DFT results

| crystal | space group | theory | cell volume per atom [Å^3/atom] | experiment |
|---|---|---|---|---|
| ordered Sn$_{0.5}$Ge$_{0.5}$S | #26 | r2SCAN+rVV10 | 22.7 | - |
| cesium mercury selenide (Cs$_6$HgSe$_4$) | #186 | r2SCAN+rVV10 | 41.4 | - |
| NaS$_2$Sb | #166 | DFT-r2SCAN | 22.8 | NaS2Sb (P-1): volume = 23.95 Å³/atom (diffraction) |
| Pt-Tl compound PtTl | #194 | DFT-r2SCAN | 20.8 | - |